crystal; space group; system; theory; result; experiment
Ti2Sn3O10; P21; -; HSE06; magnetic moment 0.00 Bohr magnetons per atom; -
cubic IrMoTi₂; Fm-3m, no. 225; -; r²SCAN; "rigidity modulus 91 GPa; E 240 GPa"; -
monoclinic Ru₄Mn₂BaO₁₁; C2/c, no. 15; -; r²SCAN; "rigidity modulus 77 GPa; E 202 GPa"; -
tetragonal BeCr₅B₄; P4/m, no. 83; -; r²SCAN; bulk modulus B 298 GPa; -
γ-NaBH₄; -; -; r²SCAN; ΔEf -0.38 eV atom⁻¹; NaBH4 (Fm-3m): formation enthalpy = -191 kJ/mol
orthorhombic Bi₂Pb₂Ca(010) surface; Cmcm, no. 63; -; r²SCAN; vacuum work function 3.63 eV; -
SrFe12O19; P63/mmc; -; r²SCANh; atomic volume 10.7 Å³/atom; volume = 10.39 Å³/atom (diffraction)
LiTl2InF6; Fm-3m; -; AFQMC on cohesion (against r²SCAN); cohesive energy correction ΔE_coh from AFQMC 0.04 eV atom⁻¹; -
monoclinic Ga₂Ag₂Se₃S; C2, no. 5; -; r²SCAN; ΔEf -0.56 eV atom⁻¹; -
Tb3CoNi; C2/m; (001) surface; r²SCAN; surface energy per unit area 0.74 J/m2; -
trigonal GeSiO₄; P3₁21, no. 152; -; r²SCAN; "density 3.49 g/cm³; energy above the convex hull of competing phases 42 meV atom⁻¹"; -
triclinic Ni₉CuO₁₀; P-1, no. 2; -; r²SCAN+U; ΔEf -1.17 eV atom⁻¹; -
orthorhombic LaAsTe; Pnma, no. 62; -; r²SCAN; "density 6.54 g/cm³; energy above the convex hull of competing phases -45 meV atom⁻¹; E_coh per atom 4.53 eV atom⁻¹"; -
CeB2C; R-3m; no spin; r²SCAN; atomic volume 11.8 Å³/atom; CeB2C (R-3m): volume = 11.85 Å³/atom (diffraction)
ScAuSi; P-6m2; -; r²SCAN; "density 8.46 g/cm³; energy above the convex hull of competing phases -58 meV atom⁻¹; E_coh per atom 4.84 eV atom⁻¹; D(EF) 0.12 per eV per atom"; -
hexagonal SnZnCe; P6₃/mmc, no. 194; -; r²SCAN; "rigidity modulus 46 GPa; E 110 GPa"; -
Zn₂Ti Laves phase(11-20) surface; -; -; GGA-PBEsol; surface energy per unit area 1.81 J/m2; -
ZrS2Br2; C2/m; -; r²SCAN+rVV10; magnetic moment 0.00 Bohr magnetons per atom; -
Mg4Te3Se; Pmn21; (230) surface; r²SCAN; surface energy per unit area 0.38 J/m2; -
orthorhombic MgB₂O₄; Pbcn, no. 60; -; r²SCAN; bulk modulus B 72 GPa; -
monoclinic Na₂CN₂; C2/m, no. 12; -; HSE06; computed minimum direct energy gap 4.76 eV; -
cubic TiMg₆O₈; Fm-3m, no. 225; -; r²SCAN+rVV10; "density 3.60 g/cm³; energy above the convex hull of competing phases 35 meV atom⁻¹; E_coh per atom 5.65 eV atom⁻¹"; -
monoclinic Pd₃BaP₂; C2/m, no. 12; -; r²SCANh; ΔEf -0.81 eV atom⁻¹; -
TiV2O4; Cmmm; -; r²SCAN+U; atomic volume 11.1 Å³/atom; -
hexagonal Al₂Ag₃Ba; P6/mmm, no. 191; -; r²SCAN; atomic volume 21.9 Å³/atom; -
cubic Ni₃Sc; Pm-3m, no. 221; -; r²SCAN; atomic volume 12.4 Å³/atom; -
TiV3O9; Cc; -; r²SCAN+U; "density 2.85 g/cm³; energy above the convex hull of competing phases 45 meV atom⁻¹"; -
orthorhombic Ni₄Mn; Cmmm, no. 65; -; r²SCAN; "rigidity modulus 100 GPa; E 256 GPa"; Ni4Mn (alloy, Fm-3m): Young's modulus = 191 GPa (nanoindentation)
tetragonal MgBa₂F₆; I4/mmm, no. 139; -; AFQMC on cohesion (against r²SCAN); cohesive energy correction ΔE_coh from AFQMC -0.07 eV atom⁻¹; -
orthorhombic Fe₃O₄; Cmcm, no. 63; -; PBEsol+DMFT at 600 K; relative spectral weight of the magnetic ions at the poorer edge of that gap 29 %; -
Cu2CoTeO6; I212121; -; r²SCAN+DMFT at 600 K, paramagnetic; "largest instantaneous local magnetic moment along one axis from DMFT 2.88 μB; largest long-lived local moment of the paramagnet along a single axis from dynamical mean-field theory 2.85 μB; Eg (DMFT, paramagnetic) 2.91 eV"; -
tetragonal Bi₂Sr₄O; I4/mmm, no. 139; -; r²SCAN0; magnetic moment 0.00 Bohr magnetons per atom; -